First-principles data

compound & space group & case & functional & remark & calculated smallest direct gap [eV] & experiment \\
\hline
trigonal MgCdZnTe$_3$ & #156 & - & GW (G₀W₀@PBE) & - & 1.714 & - \\
Pb2SbTaO6 & Amm2 & - & HSE06@PBE & - & 1.680 & - \\
tetragonal PbZnTe$_2$ & #115 & - & PBE+D3 & - & 1.306 & - \\
Sn2GeSiO8 & Cmmm & +2.4% uniaxial strain along [001] & HSE06@PBE & - & 3.125 & - \\
SnGeS$_4$ & - & sheet, +2% uniaxial strain in its plane, at right angles to a shortest lattice vector, other dimensions held & HSEsol & - & 1.989 & - \\
trigonal In$_5$GaSe$_5$S & #156 & -1.5% uniaxial strain along [1-100] & PBEsol+D3 & - & 0.377 & - \\
wurtzite gallium nitride & - & +2% uniaxial strain along [1-100], other dimensions held & GGA-PBEsol & - & 1.421 & unstrained GaN (wurtzite, P63mc): band gap 3.5 eV \\
orthorhombic TaNbO$_5$ & #26 & -4.5% uniaxial strain along [100], other dimensions held & GGA-PBE & - & 1.745 & - \\
cubic zinc telluride & #216 & - & GW (G₀W₀@PBE) & - & 1.962 & band gap 2.25 eV (sphalerite, at Γ) \\
monoclinic W$_3$MoS$_2$Se$_6$ & #6 & +3% uniaxial strain along [010] & HSE06@PBE & - & 1.714 & - \\
rhombohedral Li$_2$SnMoO$_6$ & #146 & - & HSE06@PBE & - & 4.025 & - \\
orthorhombic Ca$_2$In$_2$O$_5$ & #46 & - & HSE06+D3(BJ)-ATM & - & 2.259 & - \\
zinc-blende magnesium selenide & - & - & GW (G₀W₀@PBE) & - & 4.028 & band gap 4.05 eV (zinc blende, 300 K) \\
orthorhombic Cd$_4$HgTe$_5$ & #44 & - & HSE06@PBE & - & 1.107 & Cd4HgTe5 (alloy, F-43m): band gap 1.05 eV (300 K, optical transmission) \\
hexagonal boron nitride & - & -2.4% uniaxial strain along [0001], other dimensions held & rev-vdW-DF2 & - & 3.410 & BN (hexagonal (h-BN), P63/mmc): smallest direct gap 6.4 eV (film, 300 K, photocurrent spectroscopy) \\
trigonal In$_2$GaP$_3$ & #156 & - & HSE06@PBE & - & 1.107 & - \\
tetragonal sodium lanthanum sulfide & #141 & started as Fdd2 & HSE06 & - & 3.300 & - \\
rhombohedral scandium aluminate & #155 & -1.5% biaxial strain in the (10-10) plane & GGA-PBE & - & 4.443 & - \\
monoclinic HfGeTi$_2$O$_8$ & #3 & +1.2% biaxial strain in the (001) plane & GGA-PBEsol & - & 2.702 & - \\
CaCuF3 & P2/m & - & HSE06+D3(BJ) & - & 4.557 & - \\
trigonal WMoS$_3$Se & #156 & - & GW (G₀W₀@LDA) & doubtful & 2.085 & - \\
monoclinic aluminium phosphate & #4 & +1.5% biaxial strain in the (010) plane & LDA & - & 5.887 & - \\
cubic Mg$_3$CdO$_4$ & #221 & - & GW (G₀W₀@PBEsol) & - & 4.934 & - \\
monoclinic GeSi$_2$N$_4$ & #11 & -3% biaxial strain in the (001) plane & PBE0@PBE & - & 6.031 & - \\